Calculated properties

[r2SCAN+rVV10] monoclinic molybdenum oxide MoO3 (Pc) (remark: without LO-TO splitting): highest optical phonon frequency at Γ = 1021 cm⁻¹ [measured: MoO3 (α, orthorhombic, Pnma): highest zone-centre phonon 995 cm⁻¹ (powder, Raman-active modes only, Raman scattering)]
[DFT (r2SCAN)] monoclinic VAsO4 (P2_1/c) (remark: without LO-TO splitting): highest optical phonon frequency at Γ = 934 cm⁻¹
[DFT (r2SCAN)] tetragonal barium strontium tungsten oxide BaSrW2O8 (I-4m2) (remark: without LO-TO splitting): highest optical phonon frequency at Γ = 971 cm⁻¹
[DFT (r2SCAN)] hexagonal La3MnWO6S3 (P6_3/m) (remark: has imaginary modes; without LO-TO splitting): highest optical phonon frequency at Γ = 769 cm⁻¹
[DFT (r2SCAN)] monoclinic calcium bismuth oxide CaBiO3 (C2/c) (remark: has imaginary modes; without LO-TO splitting): highest optical phonon frequency at Γ = 574 cm⁻¹
[r2SCAN+U] monoclinic MgNi(TeO3)2 (C2/c) (remark: has imaginary modes; without LO-TO splitting): highest optical phonon frequency at Γ = 749 cm⁻¹
[r2SCAN+rVV10] rhombohedral Cd4TeS3 (R3m) (remark: without LO-TO splitting): highest optical phonon frequency at Γ = 294 cm⁻¹
[DFT (r2SCAN)] tetragonal Y-Cu-In compound Y2Cu2In (P4/mbm) (remark: without LO-TO splitting): highest optical phonon frequency at Γ = 196 cm⁻¹
[r2SCAN+rVV10] monoclinic tantalum sulfide TaS3 (C2/m) (remark: without LO-TO splitting): highest optical phonon frequency at Γ = 501 cm⁻¹
[r2SCAN+rVV10] CaHAsO4·2H2O (Cc) (remark: without LO-TO splitting): highest optical phonon frequency at Γ = 3576 cm⁻¹
[DFT (r2SCAN)] LiLa2NbO6 (P21/c) (remark: without LO-TO splitting): highest optical phonon frequency at Γ = 717 cm⁻¹
[r2SCAN+rVV10] orthorhombic calcium bismuth sulfide CaBi2S4 (Pnma) (remark: without LO-TO splitting): highest optical phonon frequency at Γ = 298 cm⁻¹
[DFT (r2SCAN)] monoclinic Ba2CaB2S6 (C2/m) (remark: without LO-TO splitting): highest optical phonon frequency at Γ = 839 cm⁻¹
[r2SCAN+rVV10] defect chalcopyrite ZnIn2Te4 (remark: without LO-TO splitting): highest optical phonon frequency at Γ = 182 cm⁻¹ [measured: highest zone-centre phonon 171 cm⁻¹ (far-infrared reflectivity)]
[DFT (r2SCAN)] parakeldyshite (Na2ZrSi2O7) (P-1) (remark: without LO-TO splitting): highest optical phonon frequency at Γ = 1087 cm⁻¹
[r2SCAN+rVV10] orthorhombic calcium antimonide Ca3Sb2 (Pnma) (remark: without LO-TO splitting): highest optical phonon frequency at Γ = 227 cm⁻¹
[r2SCAN+rVV10] orthorhombic thallium mercury chloride TlHgCl3 (Pnma) (remark: without LO-TO splitting): highest optical phonon frequency at Γ = 285 cm⁻¹
[DFT (r2SCAN)] monoclinic CsHSO4 (P2_1/c) (remark: without LO-TO splitting): highest optical phonon frequency at Γ = 2964 cm⁻¹
[DFT (r2SCAN)] monoclinic Cu3V2O9(O2) (C2/m) (remark: has imaginary modes; without LO-TO splitting): highest optical phonon frequency at Γ = 1591 cm⁻¹
[PBEsol+U] monoclinic copper vanadium oxide CuV3O8 (Cm) (remark: without LO-TO splitting): highest optical phonon frequency at Γ = 1029 cm⁻¹
[DFT (r2SCAN)] NaMg(SO4)F·2H2O (P21/m) (remark: without LO-TO splitting): highest optical phonon frequency at Γ = 3603 cm⁻¹
[DFT (r2SCAN)] monoclinic Cd5(BO3)3F (Cm) (remark: without LO-TO splitting): highest optical phonon frequency at Γ = 1338 cm⁻¹
[DFT (r2SCAN)] monoclinic potassium indium sulfide KIn5S8 (C2/m) (remark: has imaginary modes; without LO-TO splitting): highest optical phonon frequency at Γ = 359 cm⁻¹
[DFT (r2SCAN)] InAl4S7 (Pmn21) (remark: without LO-TO splitting): highest optical phonon frequency at Γ = 536 cm⁻¹
[DFT (r2SCAN)] tetragonal barium bismuth oxide Ba4Bi3O10 (I4/mmm) (remark: has imaginary modes; without LO-TO splitting): highest optical phonon frequency at Γ = 498 cm⁻¹
[r2SCAN+rVV10] BaAgBiS3 (P21/m) (remark: without LO-TO splitting): highest optical phonon frequency at Γ = 266 cm⁻¹
[r2SCAN+U] Ni2FeTaO6 (R3) (remark: without LO-TO splitting): highest optical phonon frequency at Γ = 779 cm⁻¹
[r2SCAN+rVV10] trigonal magnesium aluminum selenide Mg2Al2Se5 (P-3m1) (remark: without LO-TO splitting): highest optical phonon frequency at Γ = 479 cm⁻¹
[DFT (r2SCAN)] orthorhombic strontium tantalum oxide Sr2Ta2O7 (Cmcm) (remark: has imaginary modes; without LO-TO splitting): highest optical phonon frequency at Γ = 878 cm⁻¹
[DFT (r2SCAN)] orthorhombic AgPtPS2 (Cmc2_1) (remark: without LO-TO splitting): highest optical phonon frequency at Γ = 509 cm⁻¹
[DFT (r2SCAN)] hexagonal magnesium oxide MgO (P6_3mc) (remark: without LO-TO splitting): highest optical phonon frequency at Γ = 666 cm⁻¹ [measured: MgO (rocksalt, Fm-3m): highest zone-centre phonon 396.5 cm⁻¹ (single crystal, 295 K, infrared reflectance)]
[DFT (r2SCAN)] monoclinic yttrium copper magnesium selenide YCuMgSe3 (P2_1/m) (remark: without LO-TO splitting): highest optical phonon frequency at Γ = 254 cm⁻¹